Computed values

* boron nitride (BN) in P-6m2, No. 187, uniaxial strain ε = +1% along [0001]: r2SCAN+rVV10 E_strain 0.100 meV atom⁻¹, longitudinal stress in uniaxial tension (+) or compression (−) 0.356 GPa
* Cs4GaI5 in I4, No. 79: r2SCAN (remark: doubtful) hole effective mass (harmonic mean over directions) 3.375 m0
* Nb4ZnGaC2 in P-6m2, No. 187: PBEsol (remark: without LO-TO splitting) highest-frequency Γ mode without LO–TO splitting 666 cm^-1
* TiNbCN in P4mm, No. 99: MACE-MPA-0 (machine-learned potential) arithmetic mean of the Voigt and Reuss shear moduli 152.7 GPa, modulus of elasticity (Hill average) 389.1 GPa, C11 513.4 GPa, C12 260.6 GPa, C13 142.4 GPa, C33 483.3 GPa; vs experiment: TiNbCN (alloy, Fm-3m): Young's modulus 460 GPa (sound velocity)
* Al4GeSnO10 in Amm2, No. 38: PBEsol (remark: without LO-TO splitting) highest-frequency Γ mode without LO–TO splitting 871 cm^-1
* Zn2SnSiSbAs3 in P1, No. 1: r2SCAN (remark: doubtful) effective mass of electrons 0.06 m0
* HfNb3V2N6 in P3m1: LDA formation enthalpy -1.51 eV atom⁻¹
* SnGeO3 in R-3: LDA (remark: without LO-TO splitting) highest-frequency Γ mode without LO–TO splitting 703 cm^-1